DFT results

1. CrSi2-type TaGe2(0001) slab, 13.5 Å thick film: PET-OMat-S (machine-learned potential) surface energy 1.48 J/m²
2. In3GaP4 (Amm2), Sn substituting for Ga, 1 in 4: r2SCAN meta-GGA (remark: doubtful: it includes the strain energy of another functional's geometry) substitution energy 1.44 eV
3. half-Heusler ZrCoSb(1 1 0) slab, 8.6 Å thick film: r2SCAN meta-GGA ionization energy 4.05 eV
4. tetragonal NaTaO3 (P4/mbm, no. 127): MACE-MPA-0 (machine-learned potential) volume 12.3 Å³ per atom; vs experiment: NaTaO3 (Pnma): volume = 11.74 Å³/atom (diffraction)